DFT results

We ran the Hubbard-I limit (on PBEsol, with multiplets scaled to measurement) on tetragonal S2Tb (P4/nmm) and found that its f ion's valence in the Hubbard-I limit is 3 and its energy to bring an electron from the filled bands into the f shell, in the Hubbard-I limit is 4.5 eV. When orthorhombic GdNiSi3 (Cmmm) is calculated with the Hubbard-I limit (on PBEsol, with multiplets scaled to measurement), the f ion's valence in the Hubbard-I limit is 3 and the energy to bring an electron from the filled bands into the f shell, in the Hubbard-I limit is 5.3 eV. When orthorhombic Al9Nd2Rh3 (Cmcm) is calculated with the Hubbard-I limit (on PBEsol, with multiplets scaled to measurement), the f ion's valence in the Hubbard-I limit is 3 and the energy to bring an electron from the filled bands into the f shell, in the Hubbard-I limit is 2.7 eV.